Calculated properties

With DFT (PBEsol), we obtain for cubic spinel MgV<sub>2</sub>O<sub>4</sub> (+1.6% [001] uniaxial strain) (remark: not the ground state) an atomic volume of 10.4 Å³ per atom. Experiment gives unstrained MgV2O4 (Fd-3m) a volume of 10.66 Å³/atom (diffraction).
Calculations on Rb<sub>5</sub>AuI<sub>4</sub> [I4/mmm] (+1.5% (001) biaxial strain) with AM05 yield an atomic volume of 51.7 Å³ per atom.
Calculations on IrRu<sub>3</sub> [Imm2] with HSEsol+SOC yield an atomic volume of 13.1 Å³ per atom.
Calculations on alpha-Sn [Fd-3m] (+3% (001) biaxial strain) with DFT (PBEsol) yield an atomic volume of 35.9 Å³ per atom. As measured, unstrained Sn (Fd-3m) has a volume of 34.19 Å³/atom (diffraction).
Calculations on MgBe<sub>2</sub>ZnS<sub>4</sub> [P-42m] (+2% (001) biaxial strain) with rSCAN yield an atomic volume of 17.9 Å³ per atom.
Calculations on Ca6SeTe5 [C2/m] with PET-OMAD-S (machine-learned potential) yield an atomic volume of 30.1 Å³ per atom.
Calculations on MgZnTe2 [I-42d] (-1% biaxial strain in the (110) plane) with PET-OMAD-S (machine-learned potential) yield an atomic volume of 30.3 Å³ per atom.
With r2SCAN+D3(BJ)-ATM, we obtain for Na<sub>4</sub>AgCl<sub>5</sub> [R-3m] an atomic volume of 21.5 Å³ per atom.
Calculations on Ge<sub>7</sub>Si [P-43m] with PET-OMat-S (machine-learned potential) yield an atomic volume of 23.4 Å³ per atom.
Calculations on Cd4SSeTe2 [R-3m, No. 166] (at 1.5 gigapascals) with DFT (LDA) yield an atomic volume of 22.9 Å³ per atom.
With vdW-DF-cx, we obtain for InAsO<sub>4</sub> [I4<sub>1</sub>/amd] an atomic volume of 12.6 Å³ per atom.
Calculations on Cu<sub>2</sub>SiS<sub>3</sub> [Cmc2<sub>1</sub>] (+0.75% (010) biaxial strain) with DFT (PBEsol) yield an atomic volume of 17.2 Å³ per atom.
Calculations on perovskite LaLuO<sub>3</sub> with BLYP yield an atomic volume of 15.4 Å³ per atom.
With hybrid DFT (HSE06), we obtain for CaRuO<sub>4</sub> [I4<sub>1</sub>/a] an atomic volume of 13.1 Å³ per atom.
Calculations on Ga<sub>2</sub>GeSe [I-42d] (6 GPa) with MACE-MPA-0+D3(BJ) (machine-learned potential) yield an atomic volume of 21.8 Å³ per atom.
Calculations on Al<sub>4</sub>N<sub>3</sub>As [Pmm2] with PBEsol+D3(BJ) yield an atomic volume of 12.3 Å³ per atom.
With MACE-MPA-0 (machine-learned potential), we obtain for Co2AlSi [Fm-3m] (+1.6% biaxial strain in the (110) plane) an atomic volume of 11.0 Å³ per atom.
With AM05, we obtain for Mg<sub>5</sub>ZnS<sub>2</sub>Te<sub>4</sub> [P3m1] (+2.4% (0001) biaxial strain) an atomic volume of 30.4 Å³ per atom.
Calculations on Cu<sub>2</sub>In [Cmcm] with WC yield an atomic volume of 14.9 Å³ per atom.
Calculations on TiNbVW [F-43m] (-0.75% (001) biaxial strain) with optB88-vdW yield an atomic volume of 15.9 Å³ per atom.
With DFT (r2SCAN), we obtain for Ru<sub>2</sub>Ni [C2/c] an atomic volume of 12.5 Å³ per atom.
With PET-OMat-S (machine-learned potential), we obtain for epsilon-Fe (-0.75% (11-20) biaxial strain) an atomic volume of 10.1 Å³ per atom. When unstrained Fe (Im-3m) is measured, the volume is 11.84 Å³/atom (diffraction).
With rVV10, we obtain for HfSnSe<sub>2</sub>Te<sub>2</sub> [C2/m] (+2% (100) biaxial strain) an atomic volume of 30.5 Å³ per atom.
Calculations on Ba<sub>2</sub>ZrTiSe<sub>6</sub> [Fm-3m] with DFT (PBEsol) yield an atomic volume of 26.4 Å³ per atom.
With HSE06+D3(BJ), we obtain for CuInSe<sub>2</sub> [Pm] (0.5 GPa) an atomic volume of 21.6 Å³ per atom. Measurements on CuInSe2 (I-42d) at ambient pressure find a volume of 24.29 Å³/atom (diffraction).
Calculations on Y<sub>2</sub>N [R-3m] with hybrid DFT (HSE06) yield an atomic volume of 20.9 Å³ per atom.
Calculations on SiP [P-3m1] (+2% (0001) biaxial strain) with r2SCAN+D3(BJ) yield an atomic volume of 20.8 Å³ per atom. Experimentally, unstrained SiP (Cmc21) has a volume of 20.64 Å³/atom (293 K, diffraction).
Calculations on Ca<sub>2</sub>LaSi<sub>6</sub> [P6/mmm] with PET-OMat-S (machine-learned potential) yield an atomic volume of 21.1 Å³ per atom.
Calculations on SeO<sub>2</sub> [P4<sub>2</sub>/mbc] with CHGNet 0.3.0+D3(BJ) (machine-learned potential) yield an atomic volume of 14.6 Å³ per atom. Measurements on it find a volume of 14.75 Å³/atom (286 K, diffraction).
With DFT (PBEsol), we obtain for PtPd [P63/mmc] an atomic volume of 14.8 Å³ per atom.
With hybrid DFT (HSE06), we obtain for CdZnSn<sub>2</sub>Sb<sub>4</sub> [I-4] (4.5 GPa) an atomic volume of 30.6 Å³ per atom.
Calculations on B4PAsSb2 [Pmm2] (at 6 GPa) with DFT (r2SCAN) yield an atomic volume of 14.6 Å³ per atom.